DFT results

BEEF-vdW predicts that the (100) surface of orthorhombic BeSiN2 (Pna21) (12.4 Å film) has a calculated direct band gap of 2.524 eV.
r²SCAN gives a sheet of TiP$_2$O$_6$F$_2$ (P$\bar{3}$m1, no. 164) (3 layers) a calculated direct band gap of 2.886 eV.
HSE predicts that the (11$\bar{2}$0) RbLiHgF$_6$ surface (P312, no. 149) (8.1 Å film) has a calculated direct band gap of 0.593 eV.
r²SCAN+D3(BJ) gives ordered Hf$_{0.5}$Ti$_{0.5}$S$_2$ (C2/m, no. 12) a calculated direct band gap of 0.565 eV.
TASK predicts that the (0 0 1) β-osmium tetraphosphide surface (18.7 Å film) has a calculated direct band gap of 1.001 eV. When bulk OsP4 (h, triclinic, P-1) is measured, the band gap is 0.6 eV (powder, 450 to 500 K, thermal gap, twice the resistivity activation energy, resistivity vs temperature).
HSE predicts that the (1 0 0) ordered Cd$_{0.8}$Hg$_{0.2}$S$_{0.8}$Te$_{0.2}$ surface (Imm2, no. 44) (8.5 Å film) has a calculated direct band gap of 1.635 eV.
HISS+SOC predicts that the (11-20) surface of Pb2SnSeTe2 (P3m1) (8.9 Å film) has a calculated direct band gap of 1.219 eV.
DFT-LDA gives the (0 1 0) ordered Ga$_{1.5}$Al$_{0.5}$Se$_{0.5}$Te$_{2.5}$ surface (Cm, no. 8) (6.2 Å film) a calculated direct band gap of 1.181 eV.
r²SCAN+rVV10 gives the (0 0 1) monoclinic lanthanum tantalate surface (3.8 Å film) a calculated direct band gap of 4.730 eV.
r²SCAN gives the (10$\bar{1}$0) ordered Sn$_{0.5}$Ge$_{0.5}$ surface (P6$_3$mc, no. 186) (7.5 Å film, hydrogen-capped) a calculated direct band gap of 1.074 eV.
HSE06@PBE gives the (1 1 0) cubic double perovskite BYNO surface (8.9 Å film) a calculated direct band gap of 3.786 eV. In the lab, bulk Ba2YNbO6 (Fm-3m) shows a band gap of 3.8 eV (powder, diffuse reflectance).
r²SCAN gives the (010) surface of Rb2CaZn2S4 (C2/m) (7.9 Å film) a calculated direct band gap of 2.047 eV.
BLYP gives the (1 1 0) AgBiF$_4$ surface (I4$_1$md, no. 109) (10.8 Å film) a calculated direct band gap of 2.911 eV.
HISS predicts that the (11-20) surface of InAlO3 (R3c) (5.1 Å film) has a calculated direct band gap of 4.026 eV.
HSE06+D3 predicts that AuHS (Aem2, no. 39) has a calculated direct band gap of 3.195 eV.
HSE gives CaWO$_4$ (calcium tungstate) (P2/c, no. 13) a calculated direct band gap of 5.297 eV.